DFT results

hexagonal Cs3Nb3MoTe8 (No. 194) / DFT-HSE06 / computed min. direct gap 0.96 eV / computed band gap with SOC 0.80 eV
orthorhombic MnAs2 (No. 24) / DFT-HSE06 / computed min. direct gap 1.29 eV / computed band gap with SOC 1.25 eV
ZnNi4O5 (R-3m) / r2SCAN+U / computed min. direct gap 1.72 eV
rhombohedral GaAl2Si4As3 (No. 160) / r2SCANh / computed min. direct gap 1.72 eV / theoretical density 3.54 g/cc / energy relative to competing phases 42 meV atom⁻¹
trigonal CaTa2O6 (No. 162) / r2SCANh / computed min. direct gap 5.67 eV / computed band gap with SOC 5.65 eV / theoretical density 6.94 g/cc / energy relative to competing phases 46 meV atom⁻¹ [expt.: CaTa2O6 (phase not stated): band gap = 4.0 eV]
tetragonal Li3B5O8(OH)2 (No. 92) / DFT-HSE06 / computed min. direct gap 7.94 eV
monoclinic CaP4 (No. 14) / DFT-HSE06 / computed min. direct gap 1.71 eV
rhombohedral CsTaO3 (No. 148) / DFT-HSE06 / computed min. direct gap 5.71 eV / computed band gap with SOC 5.70 eV / theoretical density 6.36 g/cc / energy relative to competing phases 33 meV atom⁻¹
orthorhombic Lu2ZrO5 (No. 36) / r2SCAN0 / computed min. direct gap 7.04 eV / theoretical density 7.30 g/cc / energy relative to competing phases 38 meV atom⁻¹
orthorhombic GeS (No. 62) / DFT-HSE06 / computed min. direct gap 1.61 eV [expt.: smallest direct gap = 1.6 eV (single crystal, room-temperature absorption)]
tetragonal ordered Sn0.5Ge0.5Se2 (No. 91) / DFT-HSE06 / computed min. direct gap 0.73 eV
monoclinic Zn3Te2Se (No. 9) / DFT-HSE06 / computed min. direct gap 2.23 eV
tetragonal BeAl2Se4 (No. 111) / DFT-HSE06 / computed min. direct gap 3.28 eV
orthorhombic ordered CaTa0.5Nb0.5O2F (No. 57) / DFT-HSE06 / computed min. direct gap 2.57 eV
Li6La3Bi3Te4O24 (I4132) / DFT-HSE06 / computed min. direct gap 4.72 eV
MgCdS2 (P3m1) / DFT-HSE06 / computed min. direct gap 2.58 eV
pyrite PtN2 / DFT-HSE06 / computed min. direct gap 2.74 eV
monoclinic CaICl (No. 12) / DFT-HSE06 / computed min. direct gap 5.25 eV / computed band gap with SOC 4.97 eV
LaAsO4 (I41/amd) / DFT-HSE06 / computed min. direct gap 6.19 eV / computed band gap with SOC 6.16 eV / theoretical density 5.15 g/cc / energy relative to competing phases -169 meV atom⁻¹
orthorhombic HgSnSe3 (No. 21) / DFT-HSE06 / computed min. direct gap 1.12 eV
LiGeTaO5 (P21/c) / DFT-HSE06 / computed min. direct gap 5.69 eV / computed band gap with SOC 5.62 eV
RbPrO2 (R-3m) / DFT-HSE06 (remark: 4f levels left out) / computed min. direct gap 4.81 eV
monoclinic YSiBrF4 (No. 11) / DFT-HSE06 / computed min. direct gap 3.05 eV / computed band gap with SOC 3.05 eV
tetragonal TlCuCd2Sb2S6 (No. 121) / DFT-HSE06 / computed min. direct gap 2.25 eV / computed band gap with SOC 2.06 eV